First-principles data

* ordered Zr₀.₅Ti₀.₅N (C2/m): PBE mean density of states in a window of roughly ±0.4 eV centred on E_F 0.410 states/eV per atom
* ordered Sn₀.₅Si₀.₅C (P3m1), Ga incorporated on the Si sublattice (site 4 of 4), 8.33% Ga: PBEsol (remark: doubtful) total spin magnetic moment of the cell 0.002 μ_B, max. atomic spin moment m_s 0.000 μ_B
* TaWMoS₆ (Cm): r²SCAN+rVV10 formation energy -1.11 eV/atom
* W₃MoSSe₇ (P3m1), Re incorporated on the W sublattice (site 3 of 3), 1 in 9: PET-OMat-S (machine-learned potential) (remark: doubtful: it includes the strain energy of another functional's geometry) substitutional energy 1.02 eV
* indium monotelluride (InTe) (P6̄m2), 2D sheet, 2 layers: PBE+D3(BJ) mean nearest-neighbour (NN) spacing 2.824 Å, vertical height h between the lowest and highest atoms 14.30 Å, mean layer spacing 8.707 Å
* GaAl3N4 (Cm): PBE atomic volume 10.9 Å³/atom
* (112̄0)-oriented w-indium nitride surface, 7.1 Å film: revPBE+D3(BJ) electron affinity χ 4.67 eV [observed: InN (P63mc): electron affinity = 5.7 eV]
* SnGe₂ (P3m1): PBE (remark: doubtful: it includes the strain energy of another functional's geometry) formation energy 0.05 eV/atom
* W₂ReMoO₈, 2D sheet: PBEsol mean nearest-neighbour (NN) spacing 2.028 Å, vertical height h between the lowest and highest atoms 2.437 Å, lattice constant a 5.674 Å, unit-cell parameter b 9.767 Å, avg. distance from Mo to its 6 NNs 2.046 Å, avg. distance from Re to its 6 NNs 2.035 Å
* Sn₅C₃ (P4̄3m), Si incorporated on the C sublattice, 8.33% Si: rev-vdW-DF2 mean density of states in a window of roughly ±0.4 eV centred on E_F 0.235 states/eV per atom
* AuCd (R-3m), (11-20) surface, 6.0 Å film: optB88-vdW mean density of states in a window of roughly ±0.2 eV centred on E_F 0.372 states/eV per atom
* ordered MoS₁.₅Se₀.₅ (C2/m), 2D sheet, 3 layers: r²SCAN+D3(BJ) cleavage energy 0.46 J m⁻²
* (0001)-oriented Zr₃N₂ surface (R3̄c), 10.5 Å film: LDA mean density of states in a window of roughly ±0.2 eV centred on E_F 0.764 states/eV per atom
* tin disulfide (SnS₂) (Fd3̄m), (001) facet, 7.9 Å film: SevenNet-0 (machine-learned potential) surface energy per unit area 0.26 J m⁻²
* (110)-oriented half-Heusler NiMnSb surface (F4̄3m), 8.2 Å film: PBEsol magnetization M 1.33 μB per atom
* MoCo2B4 (Immm), (100) surface, 6.0 Å film: PBE surface energy per unit area 3.00 J m⁻²
* ordered In₀.₅Al₀.₅N (I4̄2d), neutral Al vacancy, 32-atom cell: PBEsol total spin magnetic moment of the cell 3 μ_B, max. atomic spin moment m_s 0.444 μ_B
* baddeleyite-type TiO2 (P21/c), (001) surface, 9.9 Å film: HSE06 ionization energy 8.69 eV [observed: TiO2 (P42/mnm): ionisation energy = 7.57 eV (single crystal, (001) face, UPS work function plus XPS valence-band edge)]
* V2Al5 (P4/mbm), (100) surface, 4.5 Å film: PBEsol surface energy per unit area 2.14 J m⁻²
* iron palladium (FePd) (R3̄m): PBE mean density of states in a window of roughly ±0.4 eV centred on E_F 0.920 states/eV per atom, near-E_F spin polarization -65.00 %, max. atomic spin moment m_s 2.867 μ_B [observed: FePd (CuAu type, P4/mmm): ordered moment = 2.9 μB (for Fe, ordered state)]
* ScIn2GaO6 (R3), neutral In vacancy (site 2 of 2), 40-atom cell: r2SCAN theoretical largest gap near E_F 2.752 eV, theoretical HOMO-LUMO gap 0.122 eV
* LaIn₃, thin (111)-oriented layer, about 8 Å thick, with Pb for the outermost In: PBEsol work function φ 3.71 eV
* (100)-oriented monoclinic InGaO₃ surface (C2/m), 19.1 Å film: PBEsol mean nearest-neighbour (NN) spacing 1.906 Å, vertical distance between the film's topmost and bottommost nuclei 17.01 Å, smallest interatomic separation 1.824 Å
* ordered In₀.₇₅Ga₀.₂₅P (P3m1), neutral P vacancy (site 3 of 8), 48-atom cell: r2SCAN (remark: doubtful: the moment doesn't fit the electron count, so bands are partly filled on this k-mesh) total spin magnetic moment of the cell 0.778 μ_B, max. atomic spin moment m_s 0.109 μ_B